Crystal & Space group & System & Functional & Volume [Å³ per atom] & experimental value \\
\hline
ordered Na0.5Li0.5C & C2/c & - & PET-OMat-S (machine-learned potential) & 15.1 & - \\
rock-salt SnS & - & - & rev-vdW-DF2 & 25.5 & volume = 24.39 Å³/atom (diffraction) \\
Na2CuF4 & P2_1/c & - & CHGNet 0.3.0 (machine-learned potential) & 12.8 & volume = 12.26 Å³/atom (diffraction) \\
MgHfS3 & P4mm & - & PBEsol & 24.7 & - \\
ordered Hf0.5Ti0.5S2 & Pc & - & PBE & 18.8 & - \\
Zn2GaIn3O8 & R-3m & - & MACE-MPA-0 (machine-learned potential) & 12.6 & - \\
ordered ReS1.5Se0.5 & P3m1 & - & PBE+D3(BJ) & 17.3 & - \\
chalcopyrite CuInS2 & I-42d & - & PET-MAD-S 1.6 (machine-learned potential) & 21.2 & volume = 21.22 Å³/atom (diffraction) \\
GeSi2O6 & C2 & - & PET-MAD-S 1.6 (machine-learned potential) & 13.0 & - \\
Sc2GaY2N5 & I4/mmm & uniaxial strain ∥ [100]: -0.5% & PET-MAD-S 1.6 (machine-learned potential) & 12.5 & - \\
CsNiGeO4 & P6_3 & - & PBE+U & 18.1 & - \\
Pt2Ni6GeSi7 & Pm & at 15 GPa & PET-OMAD-S (machine-learned potential) & 11.9 & - \\
VRuO4 & Cmmm & +2% isotropic strain within the (001) plane & PBEsol & 10.1 & - \\
1T-TaSe2 & P-3m1 & -2% biaxial strain in the (0001) plane & rev-vdW-DF2 & 21.2 & unstrained TaSe2 (P63/mmc): volume = 21.67 Å³/atom (diffraction) \\
HfWO5 & Pm & - & PBE & 14.0 & - \\
CuAlBr4 & C2/m & - & MACE-MPA-0+D3(BJ) (machine-learned potential) & 24.6 & CuAlBr4 (P-42c): volume = 29.04 Å³/atom (293 K, diffraction) \\